Crystal, Symmetry, System, expt., Functional, Net magnetic moment [μB per atom]
CoCu4Pd, "Pmmm, no. 47", -, -, PBEsol, 0.25
Cu3Fe4O12Y, "Im-3, no. 204", moments aligned in the same direction, -, mBEEF, 0.62
GdHS, "P4/nmm, no. 129", at p = 4 GPa, -, BEEF-vdW, 2.33
C4CoHgN4Se4, "I-4, no. 82", ε_biax = -1.6% in the (001) plane, -, LDA, 0.21
CoGe3Mn3Mo, "P6322, no. 182", -, -, PBEsol, 1.30
L12 Ni3Fe, Pm-3m, -, "saturation moment per atom 1.2 μB (Cu3Au type, 0 K, ordered state)", HSE06, 1.52
CoFe5Ni3Pt, "P4mm, no. 99", -, -, r2SCAN, 1.92
Co2B (dicobalt boride), "I4/mcm, no. 140", ε_biax = +2.4% in the (001) plane, "Co2B (I4/mcm): net moment 0.54 μB/atom (at a low temperature, by magnetometry, on a single crystal)", LDA, 0.50